{"formula": "β-GaS", "sg": "P63/mmc", "case": "sheet, 3 layers", "xc": "DFT (LDA)", "electron affinity [eV]": 4.10}
{"formula": "CaC2-type BaO₂ (001)", "case": "13.5 Å film", "xc": "DFT-r2SCAN", "ionization energy [eV]": 4.65}
{"formula": "tetragonal ordered Mg₀.₂Zn₀.₈O", "sg": "No. 139", "case": "Cu_Zn defect (site 2 of 2), 1 in 20", "xc": "DFT-r2SCAN", "net spin moment of the cell [μB]": 1, "largest spin moment on one atom [μB]": 0.661}
{"formula": "NaCl-type CrC", "case": "Nb_Cr defect, 1 in 16", "xc": "DFT-r2SCAN", "density of states within about 0.4 eV of the Fermi level [states/eV per atom]": 0.438, "spin polarisation near the Fermi level [%]": 64.29, "net spin moment of the cell [μB]": 28.79, "largest spin moment on one atom [μB]": 2.238}
{"formula": "B1 LiCl", "xc": "DFT-HSE06", "computed band gap [eV]": 7.75, "experimental value": "band gap 9.4 eV"}
{"formula": "monoclinic Zn₂AsBr", "sg": "No. 3", "xc": "HSEsol", "computed band gap [eV]": 1.09}
{"formula": "cubic ordered Zn₀.₂₅Cd₀.₇₅O", "sg": "No. 215", "case": "Mg_Zn defect, 1 in 4", "xc": "DFT-PBE", "substitution energy [eV]": -2.45}
{"formula": "Co2Al3", "sg": "C2/m", "case": "(100) surface, 11.1 Å film", "xc": "DFT-PBEsol", "mean distance to the nearest neighbour [Å]": 2.374, "distance between the film's outermost nuclei [Å]": 9.633, "shortest distance between two atoms [Å]": 2.333}